- lanthanum manganese silicide (LaMn2Si2) (I4/mmm), (101) facet, 11.1 Å thick film: DFT-PBE work function 4.38 eV
- 1T-TaS2 (P-3m1), sheet, 1 layer: PBE+D3(BJ) work function 5.00 eV [measured: TaS2 (P-3m1): work function 5.2 eV]
- TaSSe (R3m), 2D sheet, 4-layer slab: DFT (LDA) (remark: doubtful) work function 5.98 eV
- potassium molybdenum telluride (KMo3Te3) (P6_3/m), (0001) facet, 11.4 Å thick film: DFT-PBE work function 4.18 eV
- ordered Mg0.75Cd0.25(10-11) surface (P6_3/mmc), 3.7 Å thick film: DFT-PBEsol work function 3.60 eV
- ordered Ta0.6Nb0.4(001) surface (C2/m), 15.4 Å thick film: r²SCAN+rVV10 work function 3.83 eV
- intermetallic Li2AgSn2(001) surface (I4_1/amd), 5.0 Å thick film: PBE+D3(BJ) work function 3.44 eV
- ordered TiGe0.5Si1.5(100) surface (C2), 8.4 Å thick film: DFT-PBE work function 4.20 eV
- MnPS3 (manganese phosphorus trisulfide) (C2/m), 2D sheet, 2-layer slab: optB88-vdW (remark: not the ground state) work function 5.39 eV [measured: MnPS3 (layered MPS3 structure, C2/m): work function 5.45 eV (few layers, 13 layers, (001) face, ARPES secondary electron cutoff)]
- intermetallic PdAuSn8(010) surface (C222), 17.6 Å thick film: DFT (LDA) work function 4.26 eV
- CoNiSi2 (P21), (100) surface, 13.2 Å film: AM05 work function 4.83 eV
- BN, Zn substituting for B in a sheet, in-plane biaxial strain ε = +1.6%, substitution fraction 1/16: DFT-PBEsol (remark: doubtful) work function 5.71 eV
- CoZn (P63/mmc), (10-10) surface, 4.5 Å film: DFT-PBE work function 4.55 eV
- Ga2TeSe, neutral Se-on-Ga antisite (next to 1 Ga and 3 Se) in a sheet, 36-atom cell: DFT-PBE (remark: doubtful) work function 5.34 eV
- Li3Cd (Fm-3m), (110) surface, 13.9 Å film: DFT (LDA) work function 2.93 eV
- ordered Ta0.5Nb0.5P(010) surface (Imm2), 6.7 Å thick film: DFT-PBE work function 4.80 eV
- rock salt lutetium monosulfide(001) surface, 13.3 Å thick film: r²SCAN+D3(BJ)+SOC work function 2.33 eV
- dhcp aluminum(0001) surface, 4.7 Å thick film: SCAN work function 4.20 eV [measured: Al (fcc, Fm-3m): work function 4.08 eV]
- tantalum tungsten silicide (Ta2WSi6) (C222), (001) facet, 19.6 Å thick film: DFT-PBEsol work function 4.11 eV
- Ti (P6/mmm), (0001) surface, 14.9 Å film: DFT-PBE work function 3.34 eV [measured: Ti (P63/mmc): work function 4.45 eV ((0001) face)]
- hafnium titanium nitride (HfTi2N3) (I4/mmm), (110) facet, 6.5 Å thick film: AM05 work function 2.44 eV
- WSiC2(11-20) surface (R3m), 9.3 Å thick film: DFT-PBE work function 4.65 eV
- graphite (C) (P63/mmc), sheet, 1 layer: DFT (LDA) (remark: doubtful) work function 4.55 eV [measured: C (graphene, P63/mmc): work function 4.6 eV (monolayer)]
- Heusler VMn2Al (Fm-3m), (110) surface, 8.1 Å film: DFT (r2SCAN) (remark: doubtful) work function 4.46 eV